First-principles data

MgZr$_{4}$ (C2/m) by DFT (PBEsol) => mean atomic volume 22 Å^3/atom
Fe3CoPt2Ni2 (Pmmm), -1.5% uniaxial strain along [100] by MACE-MPA-0 (machine-learned potential) => mean atomic volume 13 Å^3/atom
CrCo7 (P4/mmm) by PET-OMat-S (machine-learned potential) => mean atomic volume 11 Å^3/atom
MoPd$_{7}$ (P-6m2) by optB86b-vdW => mean atomic volume 15 Å^3/atom
C$_{2}$H$_{6}$Cl$_{5}$TaTe (Cmc2$_{1}$) by rVV10 => mean atomic volume 17 Å^3/atom [measured: volume = 17.25 Å³/atom (100 K, diffraction)]
InKTe (Cmcm) by PET-MAD-S 1.6 (machine-learned potential) => mean atomic volume 37 Å^3/atom
BiCsSr (P4/nmm), at 1 gigapascals by DFT-LDA => mean atomic volume 44 Å^3/atom
NaCl-type sodium hydride by DFT (PBEsol) => mean atomic volume 14 Å^3/atom [measured: volume = 14.53 Å³/atom (diffraction)]
BrCu$_{2}$Ga$_{4}$IS$_{6}$ (P1) by DFT (PBEsol) => mean atomic volume 22 Å^3/atom
Hg$_{2}$SSe$_{2}$Te$_{2}$Zn$_{3}$ (P1), Cm atomic arrangement with 46% mixed pairs by Stillinger-Weber (force field) => mean atomic volume 26 Å^3/atom
NiCo6Ge (P-6m2), -0.75% biaxial strain in the (0001) plane by DFT (PBEsol) => mean atomic volume 11 Å^3/atom
Ruddlesden-Popper Ba$_{2}$O$_{4}$Zr (I4/mmm) by DFT (PBEsol) => mean atomic volume 17 Å^3/atom [measured: volume = 17.16 Å³/atom (diffraction)]
BaRh2Sn (P63/mmc) by r2SCAN meta-GGA => mean atomic volume 25 Å^3/atom
Br$_{2}$FeI$_{2}$Li (C2) by HSE06 hybrid DFT => mean atomic volume 39 Å^3/atom
CdO (Fm-3m), -1% biaxial strain in the (001) plane by r2SCAN meta-GGA => mean atomic volume 13 Å^3/atom [measured: unstrained CdO (Fm-3m): volume = 12.94 Å³/atom (diffraction)]
Hg2CdSeTe2 (P3m1) by r2SCAN meta-GGA => mean atomic volume 33 Å^3/atom